* Ti4GaSn (P-6m2): PET-MAD-S 1.6 (machine-learned potential) volume per atom 17.1 Å³/atom
* Pb3SnS2Se2 (Cmmm, #65), under an applied pressure of 2 GPa: HSE06 hybrid DFT volume per atom 26.6 Å³/atom
* Pd3PtAg2S6 (P-3m1, #164), under an applied pressure of 16 GPa: WC volume per atom 15.4 Å³/atom
* Be4ZrTi (Immm, #71), -1% isotropic strain within the (001) plane: SOGGA volume per atom 12.0 Å³/atom
* NbRuO4 (Cmmm, #65): CHGNet 0.3.0 (machine-learned potential) volume per atom 11.6 Å³/atom
* Ru2GeO (R3m, #160): r2SCAN meta-GGA volume per atom 13.2 Å³/atom
* Na2Hf2O5 (C2/m, #12): SOGGA volume per atom 16.2 Å³/atom
* Cr3Si-type Mo3Sn, +1.6% isotropic strain within the (110) plane: DFT (PBEsol) volume per atom 16.5 Å³/atom
* In6PSb5 (C222), at 1.5 GPa: HSE06 hybrid DFT volume per atom 32.4 Å³/atom
* Au3Cd (Pm-3m, #221): r2SCAN+rVV10+SOC volume per atom 17.6 Å³/atom; vs experiment: Au3Cd (P4/mmm): volume 17.46 Å³/atom (diffraction)
* HfSnO4 (Cmmm, #65): DFT-LDA volume per atom 12.0 Å³/atom
* Co4Ni (Immm, #71), +1.2% isotropic strain within the (100) plane: PET-OMat-S (machine-learned potential) volume per atom 11.0 Å³/atom